## Ir<sub>2</sub>Co<sub>8</sub>Ni (C2/m)
PBEsol results
density of states within about 0.4 eV of the Fermi level: 1.352 states/eV per atom
spin polarisation near the Fermi level: -28.60 %
largest spin moment on one atom: 1.667 μB

## Hf<sub>3</sub>RuCo<sub>2</sub> (P-3m1)
PBEsol results
density of states within about 0.4 eV of the Fermi level: 0.759 states/eV per atom
spin polarisation near the Fermi level: 5.62 %
largest spin moment on one atom: 0.926 μB

## Nb<sub>2</sub>SnReSe<sub>8</sub> (Cm), +2.25% uniaxial strain along [010]
GAM results
density of states within about 0.4 eV of the Fermi level: 0.417 states/eV per atom

## MnPd<sub>2</sub>Al<sub>4</sub> (R-3m), spins alternating (0001) planes
HISS results
density of states within about 0.4 eV of the Fermi level: 0.200 states/eV per atom
largest spin moment on one atom: 4.085 μB

## In<sub>2</sub>Ge<sub>2</sub>Te<sub>7</sub> (C2/m)
HLE17 results
density of states within about 0.4 eV of the Fermi level: 0.218 states/eV per atom

## LaMnPtGe2 (I-4m2), -3% biaxial strain in the (001) plane
r2SCAN results
density of states within about 0.4 eV of the Fermi level: 0.400 states/eV per atom
largest spin moment on one atom: 3.920 μB
energy relative to the unstrained cell: 21.22 meV/atom
mean in-plane stress, positive in tension: -5.901 GPa

## TiMo<sub>2</sub>Co (Imm2), spins up-down-up-down
r2SCAN results
density of states within about 0.4 eV of the Fermi level: 0.741 states/eV per atom
largest spin moment on one atom: 1.544 μB

## GeSe2 (Pbcn)
r2SCAN results
density of states within about 0.4 eV of the Fermi level: 0.114 states/eV per atom

## Ge<sub>5</sub>Te<sub>6</sub> (R-3m)
r2SCAN+rVV10 results
density of states within about 0.4 eV of the Fermi level: 0.453 states/eV per atom

## Pd2Cu13 (P-1)
PBEsol results
density of states within about 0.4 eV of the Fermi level: 0.325 states/eV per atom
shear modulus (Hill average): 56.39 GPa
Young's modulus (Hill average): 152.7 GPa
Poisson's ratio (Hill average): 0.354
longitudinal speed of sound in a polycrystal: 5.054 km/s
transverse speed of sound in a polycrystal: 2.405 km/s

## HfTiTa2Si8 (P2)
LAK results
density of states within about 0.4 eV of the Fermi level: 0.246 states/eV per atom

## SnC<sub>9</sub>Si<sub>2</sub> (P-4m2)
r2SCAN results
density of states within about 0.4 eV of the Fermi level: 0.041 states/eV per atom

## Zr<sub>2</sub>TiV<sub>6</sub>Mn<sub>3</sub> (Immm), +0.5% uniaxial strain along [001]
PBEsol results
density of states within about 0.4 eV of the Fermi level: 1.065 states/eV per atom
energy relative to the unstrained cell: 0.280 meV/atom
uniaxial stress, positive in tension: 1.114 GPa

## Ba<sub>2</sub>CoPtN (P4/mmm)
r2SCAN results
density of states within about 0.4 eV of the Fermi level: 0.338 states/eV per atom
largest spin moment on one atom: 1.453 μB

## AlB2-type MnB2 (P6/mmm)
r2SCAN results
density of states within about 0.4 eV of the Fermi level: 0.144 states/eV per atom
largest spin moment on one atom: 2.993 μB
experiment: ordered moment 2.6 μB (powder, for Mn, neutron diffraction)

## Ba<sub>3</sub>Mn<sub>2</sub>FeO<sub>9</sub> (P3m1), +0.75% biaxial strain in the (0001) plane
r2SCAN results
density of states within about 0.4 eV of the Fermi level: 0.470 states/eV per atom
spin polarisation near the Fermi level: 30.07 %
largest spin moment on one atom: 3.588 μB
energy relative to the unstrained cell: 1.138 meV/atom
mean in-plane stress, positive in tension: 2.365 GPa

## SrMnIrAs<sub>2</sub> (F222), +1.6% uniaxial strain along [001]
optPBE-vdW results
density of states within about 0.4 eV of the Fermi level: 0.523 states/eV per atom
largest spin moment on one atom: 2.724 μB
energy relative to the unstrained cell: 0.589 meV/atom
uniaxial stress, positive in tension: 0.705 GPa

## VSe2 (P63mc), on the lattice of TaSe2
rev-vdW-DF2 results
density of states within about 0.4 eV of the Fermi level: 0.517 states/eV per atom
spin polarisation near the Fermi level: -34.26 %
largest spin moment on one atom: 0.922 μB

## TaAlRu (Pmma)
HSE06 results
density of states within about 0.4 eV of the Fermi level: 0.460 states/eV per atom

## Au<sub>8</sub>Zn<sub>3</sub> (C2/m)
TM results
density of states within about 0.4 eV of the Fermi level: 0.262 states/eV per atom

## Ag8In3Sn (R3m), +1% uniaxial strain along [0001]
r2SCAN results
density of states within about 0.4 eV of the Fermi level: 0.330 states/eV per atom
energy relative to the unstrained cell: 0.361 meV/atom
uniaxial stress, positive in tension: 0.702 GPa

## Re<sub>2</sub>S<sub>3</sub>Se (R3m)
r2SCAN results
density of states within about 0.4 eV of the Fermi level: 0.788 states/eV per atom

## Hf<sub>3</sub>NbO<sub>8</sub> (Cmmm), +2% uniaxial strain along [001], other dimensions held
r2SCAN results
remark: doubtful: a missing or small moment may come from starting with too little spin, or none
density of states within about 0.4 eV of the Fermi level: 0.407 states/eV per atom

## In<sub>3</sub>Ga<sub>4</sub>N<sub>6</sub>As (Cm)
r2SCAN results
density of states within about 0.4 eV of the Fermi level: 0.042 states/eV per atom

## CoPt6Ni5 (Cmmm)
r2SCAN results
density of states within about 0.4 eV of the Fermi level: 0.987 states/eV per atom
spin polarisation near the Fermi level: -59.73 %
largest spin moment on one atom: 2.220 μB

## NiAgSn<sub>6</sub> (P3)
HSE06 results
density of states within about 0.4 eV of the Fermi level: 0.378 states/eV per atom

## K2NiF4-type Sr<sub>2</sub>FeO<sub>4</sub>, spins 90° spiral
PBEsol results
density of states within about 0.4 eV of the Fermi level: 0.359 states/eV per atom
largest spin moment on one atom: 2.718 μB
experiment: Sr2FeO4 (I4/mmm): ordered moment 3.5 μB (for Fe, the largest in a cycloid that falls to 1.9 μB, at 1.8 K, by neutron diffraction, on a powder)

## Sn<sub>5</sub>Te<sub>7</sub> (P-3m1)
r2SCAN+rVV10 results
density of states within about 0.4 eV of the Fermi level: 0.491 states/eV per atom

## Ge5C7 (Cm), -1.2% biaxial strain in the (001) plane
LDA results
density of states within about 0.4 eV of the Fermi level: 0.163 states/eV per atom
mean in-plane stress, positive in tension: -4.899 GPa

## LaCoSn<sub>4</sub> (Cmcm), on the lattice of LaCoIn4
PBEsol results
density of states within about 0.4 eV of the Fermi level: 0.580 states/eV per atom

## Ti<sub>4</sub>Ru<sub>2</sub>NiAl<sub>9</sub> (P4mm), +2% uniaxial strain along [001]
rMS-RPBEl results
density of states within about 0.4 eV of the Fermi level: 0.660 states/eV per atom

## Sr<sub>4</sub>PdCuZn<sub>2</sub> (P-6m2)
vdW-DF3-opt2 results
density of states within about 0.4 eV of the Fermi level: 0.693 states/eV per atom